{"formula": "orthorhombic MgRh2P", "sg": "Pnma", "xc": "DFT-r2SCAN", "computed energy gap [eV]": 0.00}
{"formula": "cubic HfZn", "sg": "Pm-3m", "case": "(310) face", "xc": "DFT-r2SCAN", "surface energy per unit area [J m⁻²]": 2.14}
{"formula": "rhombohedral Bi2Ge3Se6", "sg": "R-3m", "xc": "rev-vdW-DF2", "atomic volume [Å3/atom]": 25.5}
{"formula": "cobalt triphosphide skutterudite", "xc": "DFT-r2SCAN", "elastic shear modulus [GPa]": 131, "Young's modulus of elasticity [GPa]": 307}
{"formula": "trigonal CaBe2P2", "sg": "P-3m1", "xc": "AFQMC on cohesion (against r²SCAN)", "ΔE_coh (AFQMC − DFT) [eV atom⁻¹]": -0.10}
{"formula": "half-Heusler ScNiBi", "xc": "DFT-r2SCAN", "bulk elastic modulus [GPa]": 99}
{"formula": "hexagonal CaNi5", "sg": "P6/mmm", "case": "(21-31) face", "xc": "DFT-r2SCAN", "surface energy per unit area [J m⁻²]": 1.84}
{"formula": "orthorhombic NaPbScO4", "sg": "Pmc21", "xc": "DFT-r2SCAN", "atomic volume [Å3/atom]": 12.7}
{"formula": "Ca3Pt4Ge4", "sg": "Immm", "xc": "DFT-r2SCAN", "bulk elastic modulus [GPa]": 95}
{"formula": "hexagonal Nb4VS8", "sg": "P63/mmc", "xc": "r²SCAN+rVV10", "remark": "the magnetic order is undecided", "highest magnetic moment on any atom [μB]": 1.73, "saturation magnetic polarisation Js [T]": 0.09, "modulus of the electron spin polarization P(EF) [%]": 11, "min(E_non-FM) − EFM [meV per magnetic atom]": 0.0}
{"formula": "rhombohedral Lu2Co3Ru", "sg": "R-3m", "case": "non-spin-polarized", "xc": "DFT-r2SCAN", "bulk elastic modulus [GPa]": 169}
{"formula": "monoclinic Sn4S5", "sg": "C2/m", "xc": "DFT-r2SCAN", "computed energy gap [eV]": 0.72}
{"formula": "pyrophanite (MnTiO3)", "sg": "R-3", "xc": "r²SCAN+U", "atomic volume [Å3/atom]": 10.9, "experiment": "volume = 10.89 Å³/atom (diffraction)"}
{"formula": "hexagonal LuIr3B2", "sg": "P6/mmm", "xc": "DFT-r2SCAN", "calculated density [g/cm^3]": 16.25, "cohesive energy (E_coh) [eV atom⁻¹]": 7.08, "DOS at EF [per eV per atom]": 0.277}
{"formula": "cubic Mg6Ni16As7", "sg": "Fm-3m", "case": "(111) face, non-spin-polarized", "xc": "DFT-r2SCAN", "surface energy per unit area [J m⁻²]": 1.20}
{"formula": "monoclinic ScWO4", "sg": "P2/c", "xc": "r²SCAN+U", "E_form [eV atom⁻¹]": -2.88}
{"formula": "cubic Rb3SbSe3", "sg": "P213", "case": "ion: Rb, by: vacancy, directions: 1", "xc": "a learned potential (on structures that it relaxed and DFT didn't)", "MLIP migration energy for vacancy-mediated Rb diffusion along the most favorable pathway [eV]": 0.55}
{"formula": "β-Li3PO4", "sg": "Pmn21", "xc": "the RPA on formation and cohesion (on r²SCAN's orbitals)", "atomisation energy per atom within the random phase approximation (RPA) [eV atom⁻¹]": 4.80, "formation energy E_f at the RPA level [eV atom⁻¹]": -2.61, "experiment": "formation enthalpy = -2096 kJ/mol (powder, 298.15 K, evaluated thermochemical data)"}
{"formula": "cubic Mg6VO8", "sg": "Fm-3m", "xc": "spin-polarised G₀W₀@HSE06", "energy of the lowest unoccupied d state relative to the CBM (G0W0 on HSE06) [eV]": 0.00}
{"formula": "orthorhombic ErPtSi", "sg": "Pnma", "xc": "DFT-r2SCAN", "calculated density [g/cm^3]": 11.92, "formation energy ΔEcp relative to the most competing phases [meV atom⁻¹]": 8, "DOS at EF [per eV per atom]": 0.39}
{"formula": "MnVO4", "sg": "Cmcm", "xc": "r²SCAN+U", "magnetic moment per atom [Bohr magnetons per atom]": 0.00}
{"formula": "orthorhombic dicalcium aluminate (Ca2Al2O5)", "sg": "Ima2", "xc": "DFT-r2SCAN", "bulk elastic modulus [GPa]": 155}
{"formula": "monoclinic Zr2S3", "sg": "C2/m", "xc": "DFT-PBEsol", "calculated density [g/cm^3]": 4.71, "formation energy ΔEcp relative to the most competing phases [meV atom⁻¹]": -18, "DOS at EF [per eV per atom]": 0.44, "experiment": "Zr2S3 (phase not stated): density = 4.29 g/cm³"}
{"formula": "tetragonal Ga2GeSe", "sg": "I-42d", "xc": "DFT-r2SCAN", "ε∞ (r2SCAN)": 12.11}